First-principles data

At the HSE06 level, CGeSi₂ [Pmn2₁, orthorhombic] shows a volume of 14.8 Å³/atom. According to HSE06, AgAuCuLa [R3m, rhombohedral] has a volume of 22.1 Å³/atom. According to PBEsol, LiRhS2 [P-3m1] has a volume of 15.3 Å³/atom. According to MS-PBEl, Ga₂GeTe [I4̄2d, tetragonal] has a volume of 26.9 Å³/atom. According to r2SCAN+D3(BJ), Cl₆InSb [P312, trigonal] has a volume of 28.5 Å³/atom. At the MS2 level, BaPtSb₂ [P2/m, monoclinic] shows a volume of 28.7 Å³/atom. Measurements on NbIrSi (Pnma) find a volume of 14.76 Å³/atom (diffraction). At the r2SCAN level, NbIrSi [F-43m] shows a volume of 17.3 Å³/atom. According to r2SCAN, Cl₃K₂Rb [P3̄m1, trigonal] has a volume of 32.7 Å³/atom. According to r2SCAN, LiMgPdSn-type CoFeMnSi has a volume of 10.8 Å³/atom. At the r2SCAN+SOC level, AsCu₂GeY [I4mm, tetragonal] shows a volume of 17.0 Å³/atom. At the r2SCAN level, Ir₈PdPt [P4/m, tetragonal] shows a volume of 14.4 Å³/atom. According to PBEsol, CaGa₂Pd₂Sr [P3̄m1, trigonal] has a volume of 21.8 Å³/atom. At the MACE-MPA-0+D3(BJ) (machine-learned potential) level, B₂BaBi₂O₇ [R32, rhombohedral] shows a volume of 14.7 Å³/atom. At the PET-OMAD-S (machine-learned potential) level, MgY2O4 [Imma] shows a volume of 13.8 Å³/atom. According to HSE06, AlBGa₂P₄ [Amm2, orthorhombic] has a volume of 18.1 Å³/atom. As measured, unstrained GaSe (P63mc) has a volume of 24.41 Å³/atom (diffraction). According to PET-OMat-S+D3(BJ) (machine-learned potential), delta-GaSe [P63mc] (-2% uniaxial strain along [1-100]) has a volume of 24.2 Å³/atom.